Calculated properties

| Compound | Space group | System | Method | Calculated band gap Eg [eV] | expt. |
|---|---|---|---|---|---|
| tetragonal Nb3P2 | No. 127 | - | DFT-HSE06 | 0.00 | - |
| tetragonal Zn2SbBr | No. 115 | - | DFT-HSE06 | 1.74 | - |
| Sc2TaTi3Fe6 | I4mm | - | DFT-PBEsol | 0.00 | - |
| trigonal AgAlS2 | No. 156 | - | DFT (LDA) | 1.57 | AgAlS2 (chalcopyrite, I-42d): band gap 3.13 eV |
| Ti2S | P63/mmc | on the lattice of Zr2S | AM05 | 0.00 | unstrained Ti2S (Pnnm): band gap 0 eV (metallic, no gap) |
| orthorhombic Sc4Bi2AsTe | No. 65 | - | optB86b-vdW | 0.00 | - |
| monoclinic Cu2GeS3 | - | uniaxial strain ∥ [001]: +0.8% | DFT-HSE06 | 1.21 | unstrained Cu2GeS3 (Cc): band gap 1.59 eV (exciton photoluminescence) |
| rhombohedral HgSn4S5 | No. 166 | - | B1WC | 0.26 | - |
| cubic Ca6HfS8 | No. 225 | - | DD-RSH-CAM | 4.01 | - |
| tetragonal Ca3Al2O6 | No. 139 | under 6 GPa | PBEsol0 | 5.06 | - |
| orthorhombic AgAuO2 | No. 63 | - | DFT-HSE06 | 1.63 | - |
| orthorhombic HfZrGe2O8 | No. 65 | - | OFR2 | 1.59 | - |
| Lu3CuO6 | P-1 | - | DD-r2SCANH+SOC | 2.26 | - |
| orthorhombic ZrTa2C | No. 65 | biaxially strained by +2% in the (001) plane | DFT-HSE06 | 0.00 | - |
| CdAgBi | P63mc | - | DFT-HSE06 | 0.00 | - |
| tetragonal MgRhN | No. 123 | - | r2SCAN+D3(BJ)-ATM | 0.00 | - |
| monoclinic MgPb2I6 | No. 12 | uniaxial strain ∥ [010]: +1.5% | v2-sregTM | 2.68 | - |
| cubic Mg3HgTe4 | No. 215 | under 6 GPa | RS-DDH+SOC | 2.12 | - |
| Mg3SSe2 | Immm | -1% biaxial strain in the (001) plane | PBEsol+SOC | 1.81 | - |
| rhombohedral GaN | No. 160 | biaxially strained by +1.6% in the (0001) plane | DFT-HSE06 | 2.82 | unstrained GaN (P63mc): band gap 3.39 eV (300 K) |
| triclinic AlIn3P2AsSb | No. 1 | - | HISS | 1.63 | - |
| rhombohedral In5N2P2Sb | No. 160 | - | HSEsol | 0.00 | - |
| triclinic SbBr3 | No. 2 | under 4 GPa | evGW0@r2SCAN | 2.99 | - |
| orthorhombic Ca2PdNiZn | No. 44 | biaxially strained by +1.5% in the (001) plane | r2SCAN+rVV10 | 0.00 | - |